Calculated properties

1. CrGaB$_{2}$O$_{6}$ (R-3), moments aligned in the same direction: r2SCAN meta-GGA magnetic moment per atom 0.3 μB/atom
2. Ti2FeAuCo2Al2 (P-4m2), +1.5% biaxial strain in the (001) plane: DFT (PBEsol) magnetic moment per atom 0.0 μB/atom
3. Zr$_{2}$Pt$_{7}$ (C2/m): MACE-MPA-0 (machine-learned potential) (remark: without LO-TO splitting) highest-frequency Γ mode without LO–TO splitting 259 cm⁻¹
4. MgZn$_{3}$Se$_{4}$ (P-43m): r2SCAN meta-GGA enthalpy of formation -1.0 eV/atom
5. Y3Co2Zn4 (P-6): PET-OMat-S (machine-learned potential) G$_{VRH}$ 30.26 GPa, Hill-averaged Young's modulus 80.09 GPa, second-order elastic constant C$_{11}$ 109.8 GPa, second-order elastic constant C$_{12}$ 55.39 GPa, second-order elastic constant C$_{13}$ 62.34 GPa, second-order elastic constant C$_{33}$ 100.2 GPa
6. Ga$_{2}$Al$_{3}$As$_{4}$Sb (Imm2): r2SCAN meta-GGA bulk modulus K 70 GPa
7. HfTiNi$_{2}$Ge$_{4}$ (P4mm): MACE-MPA-0 (machine-learned potential) cell volume per atom 16 Å³/atom
8. NaLaTi$_{2}$O$_{6}$ (P4/mmm), +1.6% strain applied along the [110] axis: DFT-LDA theoretical band gap 1.8 eV
9. TiTa$_{2}$VS$_{8}$ (P2/m): BEEF-vdW cell volume per atom 21 Å³/atom
10. Cs$_{2}$TiF$_{2}$I$_{4}$ (C2/m), at the lattice parameters of Cs$_{2}$TiF$_{2}$Br$_{4}$: HSEsol theoretical direct band gap 1.418 eV, 50th-percentile optical transition energy 6.840 eV
11. half-Heusler TiPdGe: SevenNet-0 (machine-learned potential) Debye temperature (elastic) 173.7 K
12. thortveitite-type Mn2P2O7 (C2/m): r2SCAN meta-GGA cell volume per atom 11 Å³/atom; vs expt.: volume 11.45 Å³/atom (diffraction)
13. Fe5PtPdNi (Amm2), -0.5% biaxial strain in the (001) plane: r2SCAN meta-GGA magnetic moment per atom 2.0 μB/atom
14. PdAgZnAl (P-43m): BEEF-vdW (remark: doubtful: it includes the strain energy of another functional's geometry) energy relative to the F-43m ordering -10.57 meV/atom
15. Mg$_{2}$CdZnS$_{4}$ (P3m1), ordered P3m1 structure with 30% unlike-atom pairs: r2SCAN meta-GGA cell volume per atom 23 Å³/atom
16. Mn$_{3}$Pt$_{2}$Fe$_{3}$ (R-3m), 1.5 GPa: DFT (PBEsol) (remark: not the ground state) lattice constant a 4.123 Å, unit-cell parameter c 20.43 Å, ρ 11.97 g cm⁻³, average nearest-neighbor distance ⟨d$_{NN}$⟩ 2.523 Å, shortest Fe nearest-neighbour distance 2.523 Å, first-shell Fe bond distance (max.) 2.578 Å